With hybrid DFT (HSE06), we obtain for orthorhombic palladium diselenide a theoretical minimum direct energy gap of 1.99 eV.

With DFT-PBE, we obtain for GdCd4O(BO3)3 (Cm) a theoretical minimum direct energy gap of 2.07 eV.

With r2SCAN0, we obtain for alpha-Zn3P2 (P42/nmc) (on the r2SCAN structure) a theoretical minimum direct energy gap of 2.05 eV. As measured, it has a band gap of 1.5 eV (tetragonal, direct).

Calculations on tetragonal In3Ru (No. 136) with HSE06+D3 yield a theoretical minimum direct energy gap of 1.08 eV.

Calculations on hexagonal potassium nonahydridorhenate (No. 189) (r2SCAN-optimized structure) with PBE0 yield a theoretical minimum direct energy gap of 7.28 eV.

With LC-ωPBE, we obtain for monoclinic V2ZnBa2O8 (No. 14) (r2SCAN-optimized structure) a theoretical minimum direct energy gap of 10.74 eV.

With DFT-PBEsol, we obtain for orthorhombic InBiBa2Se5 (No. 36) a theoretical minimum direct energy gap of 1.19 eV.

With PBE0, we obtain for tetragonal barium tungstate a theoretical minimum direct energy gap of 7.24 eV.

With HSE06+D3, we obtain for cubic iron disulfide a theoretical minimum direct energy gap of 2.57 eV.

Calculations on monoclinic europium phosphate (No. 14) with HSE06+D3 yield a theoretical minimum direct energy gap of 3.13 eV.

With DFT-PBE, we obtain for α-Sb5O7I a theoretical minimum direct energy gap of 2.69 eV. Measurements on it find an optical gap of 3.3 eV (2MC, single crystal, 298 K, optical absorption edge).

With HSE06+D3, we obtain for yellow-phase cesium lead iodide a theoretical minimum direct energy gap of 3.24 eV.

With LC-ωPBE, we obtain for russellite bismuth tungstate (r2SCAN-optimized structure) a theoretical minimum direct energy gap of 8.47 eV.

With CAM-B3LYP, we obtain for hexagonal Mo3Zn2O8 (No. 186) (structure optimized with r2SCAN+U) a theoretical minimum direct energy gap of 6.06 eV. In experiments on Mo3Zn2O8 (P63mc), the smallest direct gap is 1.9 eV (single crystal, photoelectrochemical photocurrent spectrum).

With B3LYP, we obtain for chalcopyrite ZnGeP2 (I-42d) a theoretical minimum direct energy gap of 2.15 eV. When it is measured, the smallest direct gap is 2.34 eV (300 K, reflectance spectra).

With hybrid DFT (HSE06), we obtain for cubic BAs (F-43m) (on the r2SCAN structure) a theoretical minimum direct energy gap of 4.11 eV. As measured, BAs (F-43m) has a smallest direct gap of 4.12 eV (zinc blende, 300 K, spectroscopic ellipsometry).